Simulation summary

crystal, space group, case, functional, remark, result, measured
N1 Zr2, P4_2/mnm, -, PBEsol, -, ρ(300 K) 23 μΩ cm, -
Cd1 Cl6 Mg3 Zn2, C2/m, -, HSE06, -, mean atomic volume 30 Å³/atom, -
Ir2Ni, P-3m1, -2% uniaxial strain along [11-20], HSE06, -, frequency of the lowest Γ-point optical mode (negative values denote imaginary frequencies) 92.78 cm-1, -
Mg4 O1 Se7, R3, -, r2SCAN, -, hole conductivity effective mass (directional harmonic mean) 0.760 m_e; arithmetic mean of the Voigt and Reuss shear moduli 24.56 GPa; VRH-averaged elastic modulus E 64.10 GPa; max. Γ phonon freq. (computed cell) 496.1 cm-1; mixing enthalpy with respect to Pa-3 MgO2 and Pa-3 MgSe2 53.73 meV atom⁻¹; Poisson's ratio (Hill) 0.305, -
Al4NP2As, Pmm2, -, PBEsol, -, mean atomic volume 18 Å³/atom, -
PbClI, Pnma, -, HSE06, -, calculated energy gap 3.6 eV, -
In1 Ru3 Ti2, P4/mmm, -, HSE06, -, E_f -0.8 eV per atom, -
C1 N1 Nb1 V1, P4/nmm, -, r2SCAN, -, mean atomic volume 10 Å³/atom, -
Ir2 Nb1, I4/mmm, -, PBEsol, -, frequency of the lowest Γ-point optical mode (negative values denote imaginary frequencies) 80.71 cm-1, -
Ga2 Mn1 Pt3, P-3m1, -, r²SCAN+rVV10, not the ground state, E_f -0.7 eV per atom, -
C2 Ge2 Si3, R3m, P = 2 GPa, r2SCAN, without LO-TO splitting, highest Γ-point phonon frequency 786 cm-1, -
Fe1 La2 O6 Ti1, P2_1/c, -, r²SCAN+rVV10, doubtful: it includes the strain energy of another functional's geometry, E_f -3.3 eV per atom, -
B1 N3 Ti4, Pm-3m, -, LDA, -, mean atomic volume 9 Å³/atom, -
Fe1 Ir1 P2 Sr1, I-4m2, -, PBEsol, -, K0 100 GPa, -
Ni4GeSi, P4/mmm, -, HSE06, -, frequency of the lowest Γ-point optical mode (negative values denote imaginary frequencies) 142.2 cm-1, -
Bi2 K3 Lu1 O8, P-3m1, -, r2SCAN, -, me* 0.42 m_e, -
In2 O3, Pnma, -, HSE06, -, calculated energy gap 1.7 eV, In2 O3 (Ia-3): band gap = 2.8 eV (indirect)
Al5P3BiSb, R3m, -, r2SCAN, -, mean atomic volume 24 Å³/atom, -
As1 P1 Sc2 Se8, P1, -, PET-MAD-S 1.6+D3(BJ) (machine-learned potential), -, mean atomic volume 25 Å³/atom, -
Zr2Hf2CoIrSi4, C222, on the lattice of Zr2Ta2CoIrSi4, HSE12s, -, calculated energy gap 0.0 eV, -
Al1 Pt3, Fm-3m, -, PET-OMat-S (machine-learned potential), without LO-TO splitting, highest Γ-point phonon frequency 197 cm-1, -
Nb2 O8 Sn1 Sr1, C2/m, -, HSE06, without LO-TO splitting, highest Γ-point phonon frequency 936 cm-1, -
Br2 H1 Y1, P6_3/mmc, under biaxial strain of +2.4% in the (0001) plane, PET-MAD-S 1.6+D3(BJ) (machine-learned potential), -, frequency of the lowest Γ-point optical mode (negative values denote imaginary frequencies) 19.19 cm-1, -
Ba1 Mg2 O3, Immm, under biaxial strain of -0.75% in the (010) plane, r2SCAN, -, E_strained − E_unstrained 1.127 meV atom⁻¹; direction-averaged in-plane stress σip (positive for tension) -1.619 GPa, -
Li7TaO6, R3, -, HSE06+BSE, -, Eb^exc of the direct-exciton ground state 2.188 eV; lowest bright exciton energy 4.447 eV; real part of the complex refractive index at 589 nm with excitonic effects 1.903, -
Cu1 N1 Y3, Pm-3m, -, LDA, -, N(E) within ~0.2 eV of EF 1.196 states/eV per atom, -
HfV2Al4, I4/mmm, -, PBEsol, -, mean atomic volume 15 Å³/atom, -
alpha-WSnO4, -, under biaxial strain of +1.5% in the (100) plane, PBEsol, -, mean atomic volume 14 Å³/atom, unstrained WSnO4 (Pnna): volume = 13.65 Å³/atom (diffraction)
Mg1 S1 Se2 Zn2, Cm, -, PET-MAD-S 1.6 (machine-learned potential), -, E_f -1.1 eV per atom, -
Al1 Cu2 Ru1, F-43m, -, LDA+SOC, -, calculated energy gap 0.0 eV, -
Hg1 Sc8 Zn1 Zr2, I4/mmm, "+2% uniaxial deformation along [110], cell otherwise fixed", r2SCAN, -, frequency of the lowest Γ-point optical mode (negative values denote imaginary frequencies) 58.31 cm-1, -
Ba2 Ca1 S3, P-3m1, -, r2SCAN, -, mean atomic volume 30 Å³/atom, -